Computed values

When SnSiO4 [P63mc] is calculated with DFT-PBE (remark: doubtful), the direction-averaged hole mass m_h (harmonic mean) is 2.788 m_0.

We ran SevenNet-l3i5 (machine-learned potential) on Fe7Ru [Im-3m] and found that its E_form is 0.04 eV/atom.

We ran PET-OMAD-S (machine-learned potential) on TiPt3Si4 [#6] and found that its volume is 15.0 Å³ per atom.

When NaBaF3 [#221] is calculated with PET-MAD-S 1.6 (machine-learned potential), the isotropic shear modulus μ (Hill approximation) is 39.57 GPa, the E_Hill is 97.97 GPa, the single-crystal elastic constant C11 is 157.9 GPa, the single-crystal elastic constant C12 is 14.52 GPa, the single-crystal elastic constant C44 is 25.98 GPa and the Voigt-Reuss-Hill Poisson ratio ν_VRH is 0.238.

We ran PBEsol0 on rock-salt RbI [Fm-3m] and found that its calculated lowest direct band-gap energy E_dir is 5.293 eV. Experiment gives it a band gap of 6.1 eV (rocksalt).

We ran PET-MAD-S 1.6 (machine-learned potential) on LiAg2Ga [Fm-3m] and found that its wavenumber of the lowest-lying optical phonon at the Brillouin zone centre (negative if imaginary) is 99.38 cm-1.

We ran DFT-r2SCAN on Sr4HfMn3O12 [#65] and found that its largest single-site spin moment (m_max) is 2.860 μB.

When CaMgGe [F-43m] is calculated with DFT (LDA), the isotropic shear modulus μ (Hill approximation) is 33.31 GPa, the E_Hill is 81.30 GPa, the single-crystal elastic constant C11 is 105.4 GPa, the single-crystal elastic constant C12 is 20.02 GPa and the single-crystal elastic constant C44 is 28.20 GPa.

We ran B3PW91 on 2H-MoSe2 (under 1 GPa) and found that its calculated bandgap energy is 1.72 eV. Experiment gives MoSe2 (2H, P63/mmc) at ambient pressure a band gap of 1.14 eV (single crystal, 300 K, photoluminescence).

We ran DFT-PBEsol on Cs2Pb2Cl3Br3 [#115] (+1% biaxial strain parallel to (001)) and found that its calculated bandgap energy is 1.65 eV. In the lab, unstrained CsPbBr1.5Cl1.5 (alloy, Pnma) shows a band gap of 2.6 eV (diffuse reflectance).

When In2Ge2O5 [#164] is calculated with DFT-HSE06, the calculated bandgap energy is 1.05 eV.

We ran DFT-PBEsol on SiGe [#160] (under biaxial strain of -3% in the (11-20) plane, other dimensions fixed) and found that its strain energy E_s is 26.43 meV atom⁻¹ and its avg. in-plane stress (+ = tension) is -6.884 GPa.

When an ultrathin sheet of NdLaBr4 is calculated with RPBE, the magnetic moment is 0.72 μB per atom.

When monoclinic Ga2O3 (+1.2% biaxial strain parallel to (001)) is calculated with HSE06@PBE, the calculated lowest direct band-gap energy E_dir is 3.831 eV. In experiments on unstrained Ga2O3 (β, C2/m), the smallest direct gap is 4.9 eV (ARPES).

We ran r2SCAN+rVV10 on HfTiO4 [#166] and found that its calculated lowest direct band-gap energy E_dir is 2.252 eV.

When an ultrathin sheet of HfSeTe is calculated with DFT-PBEsol, the average in-plane Young's modulus of the sheet is 48.94 N/m.

When TiNb [#156] is calculated with DFT-PBEsol, the unit-cell parameter a is 2.865 Å, the unit-cell edge length c is 14.58 Å, the calculated density is 6.765 g/cm3, the mean nearest-neighbour (NN) spacing is 2.849 Å and the shortest Nb–X distance (X any atom) is 2.865 Å.

When MgIrAs2 [R3m] (at 4.5 GPa) is calculated with DFT-PBE, the volume is 22.7 Å³ per atom.

We ran DFT-PBEsol on Mn2FeNi3 [#47] (uniaxial strain ε = -1% along [100]) and found that its magnetic moment is 1.04 μB per atom.

We ran GFN1-xTB (tight binding) on BN [#187] (uniaxial strain ε = -3% along [11-20]) and found that its strain energy E_s is 21.03 meV atom⁻¹ and its σ (uniaxial, tension positive) is -24.61 GPa.

When Pt2CuIn [P4/mmm] (+2% uniaxial strain along [100]) is calculated with DFT-PBE, the density of states N(E) averaged over approximately E_F ± 0.2 eV is 0.270 states/eV per atom, the strain energy E_s is 2.159 meV atom⁻¹ and the σ (uniaxial, tension positive) is 2.380 GPa.

We ran rSCAN on AlN (under +2.25% shear between [1-100] and [0001]) and found that its calculated lowest direct band-gap energy E_dir is 4.641 eV. Measurements on unstrained AlN (wurtzite, P63mc) find a band gap of 6.28 eV (300 K).

When SiC [P63/mmc] is calculated with DFT-PBE, the volume is 8.5 Å³ per atom. When SiC (R3m) is measured, the volume is 10.33 Å³/atom (diffraction).

When GeSi9C2 [P3m1] is calculated with DFT-PBE, the unit-cell parameter a is 3.648 Å, the unit-cell edge length c is 18.32 Å, the calculated density is 2.747 g/cm3, the mean nearest-neighbour (NN) spacing is 2.162 Å, the minimum first-shell coordination distance d_min of Ge is 2.331 Å and the maximum first-shell bond length around germanium is 2.412 Å.

When BaCr3O7 [#59] is calculated with DFT-r2SCAN, the magnetic moment is 0.55 μB per atom.

When an ultrathin sheet of ZrSSe is calculated with DFT-PBE, the ionization potential (IP) is 5.84 eV.

We ran DFT-PBE on Co3NiSi4 [#146] (-1.5% biaxial strain parallel to (0001)) and found that its unit-cell parameter a is 6.183 Å, its unit-cell edge length c is 7.819 Å, its calculated density is 6.694 g/cm3, its mean nearest-neighbour (NN) spacing is 2.307 Å, its minimum first-shell coordination distance d_min of Ni is 2.325 Å and its maximum first-shell bond length around nickel is 2.724 Å.

We ran r2SCAN+D3(BJ) on trigonal Te [#152] (under biaxial strain of -2.4% in the (0001) plane, other dimensions fixed) and found that its calculated bandgap energy is 0.19 eV. As measured, Te (P3121) has a band gap of 0.34 eV (at 10 K, by optical absorption, on a single crystal).

We ran DFT-PBE on In3AlNSb3 [Pmm2] (-0.5% biaxial strain in the (001) plane) and found that its volume is 28.7 Å³ per atom.

We ran DFT-PBE on Cd4MnSe5 [#160] (under 2 GPa) and found that its density of states N(E) averaged over approximately E_F ± 0.2 eV is 0.008 states/eV per atom and its largest single-site spin moment (m_max) is 4.141 μB.

When La3FeAl2O9 [#123] (uniaxial strain ε = +3% along [001]) is calculated with DFT-PBE, the volume is 11.4 Å³ per atom.

We ran DFT (LDA) on Ni (moments aligned ferromagnetically) (remark: doubtful: the average over energy may be far from the value at the Fermi level itself, and can even change the other way) and found that its density of states N(E) averaged over approximately E_F ± 0.4 eV is 1.560 states/eV per atom and its degree of spin polarisation around E_F is -57.10 %.